First-principles data

ZrHf$_{7}$Si$_{8}$ (Pmmm, #47), at 4 GPa by rSCAN → density of states within about 0.4 eV of the Fermi level 0.454 states/eV per atom
CaMg$_{2}$Sb$_{2}$ (P$\bar{3}$m1, #164) by DFT-PBE → shear modulus (Hill average) 25.88 GPa, Young's modulus (Hill average) 63.84 GPa, elastic constant C11 78.17 GPa, elastic constant C12 27.31 GPa, elastic constant C13 20.90 GPa
MgCuO2 (P-6m2, hexagonal) by DFT-PBE → density of states within about 0.2 eV of the Fermi level 0.464 states/eV per atom, mean Fermi velocity 2.881 10⁵ m/s, energy relative to the Pm structure -111.9 meV/atom
Ti$_{2}$RuFeO$_{6}$ (R3, #146), at 4.5 GPa by DFT-PBEsol → lattice constant a 4.745 Å, lattice constant c 14.47 Å, density 6.158 g/cm³, mean distance to the nearest neighbour 1.923 Å, shortest distance from Ti to its first shell of neighbours 1.918 Å, longest distance from Ti to its first shell of neighbours 2.047 Å
RbInSn$_{2}$O$_{6}$ (I$\bar{4}$2m, #121), at 4 GPa by DFT-PBE → computed band gap 0.00 eV
karrooite (MgTi2O5) (Cmcm), +2% biaxial strain in the (100) plane by optB88-vdW (remark: doubtful) → mean electron effective mass 1.85 m_e
In2Al2PSb3 (Pmm2) by MACE-MPA-0+D3(BJ) (machine-learned potential) → bulk modulus 57 GPa
SnSiO$_{4}$ (Cmmm, #65) by r²SCAN+D3(BJ) → static dielectric constant 12.3
TaWN$_{2}$ (Imm2, #44), +1.5% biaxial strain in the (001) plane by DFT-PBE → longest distance from Ta to its first shell of neighbours 2.235 Å, strain normal to the (001) plane -0.880 %
B20 RuGe (P213) by DFT-PBE → lattice constant a 4.888 Å, density 9.878 g/cm³, mean distance to the nearest neighbour 2.470 Å, shortest distance from Ru to its first shell of neighbours 2.470 Å, longest distance from Ru to its first shell of neighbours 2.994 Å; vs measured: a = 4.846 Å (FeSi type, x-ray diffraction)
LiBGeO$_{4}$ (I$\bar{4}$, #82) by DFT-PBEsol → lowest optical phonon at the zone centre (negative if imaginary) 230.4 cm⁻¹, mean electronic relative permittivity 3.068, long-wavelength refractive index (mean over directions) 1.752, birefringence (extraordinary less ordinary index) 0.015; vs measured: refractive index 1.6857 (at 589 nm, middle principal value)
ScY$_{2}$AlO$_{6}$ (R3, #146) by MACE-MPA-0 (machine-learned potential) → elastic constant C44 74.94 GPa, Poisson's ratio (Hill average) 0.307, longitudinal speed of sound in a polycrystal 7.492 km/s, transverse speed of sound in a polycrystal 3.954 km/s, elastic Debye temperature 568.4 K
Cs2LiGaCl6 (R-3m), on the lattice of Cs2LiScCl6 by DFT-PBEsol → mean distance to the nearest neighbour 2.648 Å, mean distance from the Ga site to its 6 nearest neighbours 2.389 Å
MgCdZnO3 (P3m1), +0.75% uniaxial strain along [1-100] by DFT-PBE (remark: without LO-TO splitting) → highest zone-center phonon frequency 506 cm-1
AgCrTaO5 (C2/c) by PBE+U → formation energy -2.20 eV/atom
B3 magnesium selenide by DFT-PBE → volume 26.9 Å³/atom
rutile hafnia, at 3 GPa by HSE06@PBE → computed smallest direct gap 5.779 eV; vs measured: HfO2 (monoclinic, P21/c) at ambient pressure: smallest direct gap 5.61 eV (powder, 300 K, diffuse reflectance)
NiFe (R$\bar{3}$m, #166), +1.6% biaxial strain in the (0001) plane, other dimensions held by DFT-PBE → mean distance to the nearest neighbour 2.539 Å, shortest distance from Fe to its first shell of neighbours 2.539 Å, longest distance from Fe to its first shell of neighbours 2.556 Å
Ni$_{3}$AgCu$_{2}$Sn$_{2}$ (Pmm2, #25), +2.4% biaxial strain in the (001) plane by PET-OMat-S (machine-learned potential) → energy relative to the unstrained cell 6.713 meV/atom, mean in-plane stress, positive in tension 3.054 GPa
Ti$_{2}$YScO$_{6}$ (P3m1, #156), at 3 GPa by DFT-PBE → volume 11.2 Å³/atom
Sn$_{2}$Ge$_{2}$S$_{4}$TeSe$_{3}$, 2D sheet, -1.6% biaxial strain in its plane by DFT-PBEsol → mean distance to the nearest neighbour 2.514 Å, height between the outermost atoms 3.370 Å, longest distance from Ge to its first shell of neighbours 2.732 Å
InAl$_{3}$As$_{4}$ (Amm2, #38) by GW (G0W0 from PBE) → computed smallest direct gap 1.844 eV
La$_{2}$CoNiSe$_{6}$ (R$\bar{3}$, #148) by MACE-MPA-0 (machine-learned potential) (remark: without LO-TO splitting) → highest zone-center phonon frequency 167 cm-1
InGa$_{6}$AlN$_{8}$ (P$\bar{4}$2m, #111) by HSE06@PBE → computed smallest direct gap 2.543 eV